First-principles data

Q: What does rev-vdW-DF2 give for YGG (Y3Ga5O12)?
A: The enthalpy of formation is -2.71 eV/atom.

In the lab, Cu2NiSn (alloy, Fm-3m) shows a formation enthalpy of -56.39 kJ/mol (298 K, tin solution drop calorimetry).
Task: estimate the BLYP result for Heusler Cu2NiSn.
Answer: enthalpy of formation 0.17 eV/atom

As measured, Ni3Sn4 (C2/m) has a formation enthalpy of -168 kJ/mol (298 K).
Task: estimate the HSE06+D3 result for Ni3Sn4 (No. 12).
Answer: enthalpy of formation -0.39 eV/atom

Q: What does r2SCAN+rVV10 give for Ca5(BO3)3F (No. 8)?
A: The enthalpy of formation is -3.27 eV/atom.

Experiment gives Tl2O (R-3m) a formation enthalpy of -41.9 kcal/mol (298 K).
Task: estimate the vdW-DF2 result for Tl2O (No. 166).
Answer: enthalpy of formation -0.77 eV/atom

Task: estimate the RPBE result for half-Heusler ErPdSb.
Answer: enthalpy of formation -1.08 eV/atom

Experiment gives ZnMn2O4 (I41/amd) a formation enthalpy of -1337 kJ/mol (hetaerolite, 298.15 K).
Task: estimate the r2SCAN+D4 result for ZnMn2O4 (I41/amd).
Answer: enthalpy of formation -2.04 eV/atom

Task: estimate the revPBE result for ZnSnSb2 (I-42d).
Answer: enthalpy of formation -0.08 eV/atom

Q: What does PET-OMat (a learned potential that was trained on PBE), at its own relaxed structure and not DFT's give for Lu5Sn3 (No. 193)?
A: The enthalpy of formation is -0.68 eV/atom.

Task: estimate the BEEF-vdW result for K2ZnSn2Se6 (No. 130).
Answer: enthalpy of formation -0.75 eV/atom

When LaPO4 (P21/c) is measured, the formation enthalpy is -1994 kJ/mol, or -3.445 eV/atom (powder, 298 K, oxide melt solution calorimetry).
Q: What does DFT (PBEsol) give for LaPO4 (No. 14)?
A: The enthalpy of formation is -3.12 eV/atom.

Task: estimate the r2SCAN+D4 result for LiBa4Ga5Se12 (No. 114).
Answer: enthalpy of formation -1.44 eV/atom

Experimentally, PtAl (P213) has a formation enthalpy of -47.95 kcal/mol (298 K).
Task: estimate the rVV10 result for B20 PtAl (No. 198).
Answer: enthalpy of formation -0.98 eV/atom

Q: What does BLYP give for L12 TaRh3 (No. 221)?
A: The enthalpy of formation is -0.59 eV/atom.

Task: estimate the vdW-DF2 result for Heusler Rh2MnGe (Fm-3m).
Answer: enthalpy of formation -0.28 eV/atom

Task: estimate the PBE+D3 result for KEuSiS4 (P21).
Answer: enthalpy of formation -1.36 eV/atom

Task: estimate the BLYP result for A15 Nb3Au.
Answer: enthalpy of formation -0.09 eV/atom

In the lab, RbAuCl4 (C2/c) shows a formation enthalpy of -614 kJ/mol (isoperibol solution calorimetry).
Task: estimate the r2SCAN+rVV10, corrected for spin-orbit coupling result for RbAuCl4 (No. 15).
Answer: enthalpy of formation -1.19 eV/atom

Measurements on Cu6Sn5 (C2/c) find a formation enthalpy of -77.4 kJ/mol, or -0.07293 eV/atom (η', 298 K).
Q: What does vdW-DF2 give for Cu6Sn5 (No. 15)?
A: The enthalpy of formation is 0.09 eV/atom.

Q: What does DFT (PBEsol) give for Ta5Ge3 (I4/mcm)?
A: The enthalpy of formation is -0.43 eV/atom.

When GdPd3 (Pm-3m) is measured, the formation enthalpy is -319 kJ/mol, or -0.826 eV/atom (powder, direct synthesis calorimetry).
Task: estimate the r2SCAN meta-GGA result for GdPd3 (No. 221).
Answer: enthalpy of formation -0.85 eV/atom

As measured, WB (I41/amd) has a formation enthalpy of -17 kcal/mol (298 K).
Q: What does revPBE give for MoB-type WB?
A: The enthalpy of formation is -0.36 eV/atom.

Q: What does r2SCAN0 give for GdPdBi (F-43m)?
A: The enthalpy of formation is -1.21 eV/atom.

Q: What does optB86b-vdW give for CuNb3O8 (No. 14)?
A: The enthalpy of formation is -2.51 eV/atom.

Q: What does r2SCANh give for Ag6Mo10O33 (P-1)?
A: The enthalpy of formation is -1.71 eV/atom.

When Cr2N (P-31m) is measured, the formation enthalpy is -25.2 kcal/mol, or -0.364 eV/atom (298 K).
Task: estimate the B3LYP result for Cr2N (No. 162).
Answer: enthalpy of formation -0.26 eV/atom

Q: What does r2SCANh give for Ag7PbP3S12 (No. 14)?
A: The enthalpy of formation is -0.34 eV/atom.

Task: estimate the DFT-LDA result for BaFeF4 (Cmc21).
Answer: enthalpy of formation -3.01 eV/atom

Experiment gives Li2S (Fm-3m) a formation enthalpy of -441.4 kJ/mol (298 K).
Q: What does BEEF-vdW, with its ensemble's spread give for cubic Li2S?
A: The enthalpy of formation is -1.41 eV/atom.

When FeS2 (Pa-3) is measured, the formation enthalpy is -178.2 kJ/mol.
Task: estimate the PBE+D3 result for pyrite FeS2 (No. 205).
Answer: enthalpy of formation -0.69 eV/atom

Task: estimate the HSEsol result for SrMn2As2 (No. 164).
Answer: enthalpy of formation -0.96 eV/atom

Experiment gives KH (Fm-3m) a formation enthalpy of -57.82 kJ/mol (B1, 298 K).
Task: estimate the optB88-vdW result for KH (Fm-3m).
Answer: enthalpy of formation -0.34 eV/atom